Calculated properties

At the r²SCAN level, the (11-20) surface of Y2SnC [P63/mmc] (9.0 Å film) shows a DOS within ~0.2 eV of E_F of 0.336 states/eV per atom.
According to mTASK, Au substituting for Ag in AgBC4N4 [P-43m] (1 in 4) has a calculated largest energy gap near the Fermi level of 4.271 eV and a calculated HOMO-LUMO gap of 4.271 eV.
According to r2SCAN+D3(BJ), orthorhombic SnZrSe4 [Pmn21] has a heat of formation of -0.95 eV per atom.
According to PET-OMAD-S (machine-learned potential), orthorhombic CuRu5Mo2 [Amm2] has a volume per atom of 13.5 A^3/atom.
At the HSE level, tetragonal Pd3NbZr4 (110) [P4/mmm] (12.0 Å thick film) shows a DOS within ~0.2 eV of E_F of 0.870 states/eV per atom.
According to DD-r2SCANH, a S atom occupying an O lattice site in monoclinic Mn2Ba2As2O [C2/m] (substitution level 1/4) has a calculated largest energy gap near the Fermi level of 1.604 eV, a calculated HOMO-LUMO gap of 1.604 eV, a M_tot per cell of 0.000 Bohr magnetons and a maximum local spin moment of 4.104 Bohr magnetons.
At the r²SCAN level, monoclinic Mg5SrSe6 [C2/m] shows a hole effective mass (harmonic mean over directions) of 0.421 m0.
According to DFT-LDA, the (010) surface of Hf2NiP [P21/m] (7.1 Å film) has a DOS within ~0.2 eV of E_F of 0.808 states/eV per atom.
At the HSE level, CdZnSSe [Pmn21] shows a calculated E_gap of 2.21 eV. When Cd0.5Zn0.5S0.5Se0.5 (wurtzite, P63mc) is measured, the band gap is 2.45 eV (film, 300 K, optical transmission).
According to HSE, a neutral vacancy on the As sublattice (site 2 of 2) in orthorhombic La5As4Sb [Immm] (50-atom supercell) has a DOS within ~0.4 eV of E_F of 0.169 states/eV per atom.
According to DFT-LDA, monoclinic Al2LaSr2Ge4 [C2/m] (remark: doubtful: it includes the strain energy of another functional's geometry) has an energy of mixing ΔE_mix (reference states: Sr3Al2Ge4 and La3Al2Ge4, both in space group C2/m) of 28.96 meV per atom.
At the SevenNet-l3i5 (machine-learned potential) level, CsH2AsO4 [Fdd2] shows a heat of formation of -1.37 eV per atom.